* NaHf4Cu2Si4As2Se2Cl (space group I4/mmm): r²SCAN+rVV10 calculated density 7.66 g cm⁻³, cohesive energy (E_coh) 5.22 eV/atom, total DOS at the Fermi energy 0.16 per eV per atom
* Sr9Bi2Te6 (space group P21/c): HSE calculated direct band gap 1.55 eV
* GaAlSb2 (space group I-42d): HSE calculated band gap Eg 1.4 eV
* Sn2Nb2O7 (space group C2/m): HSE06 (on a learned potential's structures, which DFT didn't relax again where its forces were small, with any size correction from that potential's own relaxations, and in HSE06's lattice) (remark: here with no correction for the supercell's size) Em (Cu_i, lowest-barrier path, HSE06) 0.27 eV
* Ag13Ta12N11 (space group P-6m2): r²SCAN calculated density 12.83 g cm⁻³, energy relative to competing phases 60 meV atom⁻¹, cohesive energy (E_coh) 5.93 eV/atom, total DOS at the Fermi energy 0.14 per eV per atom
* Ba4LaSbSe4 (space group I4/m): r²SCANh formation enthalpy -2.2 eV/atom
* cubic barium stannate: GGA-PBEsol mean atomic volume 14 A^3/atom; vs experimental value: volume = 13.87 Å³/atom (diffraction)
* Mn7O8 (space group Fm-3m), (100)-oriented surface: r²SCAN (remark: may be polar) surface energy γ 0.8 J/m²
* Zn23SiS24 (space group Cm), (010)-oriented surface: r²SCAN surface energy γ 0.5 J/m²
* CaMg4O5 (space group I4/m): r²SCAN mean atomic volume 10 A^3/atom
* VSbO5 (space group P212121), (211)-oriented surface: r²SCAN (remark: may be polar) surface energy γ 1.0 J/m²
* BaAl4 (space group Cmcm): r²SCAN mean atomic volume 24 A^3/atom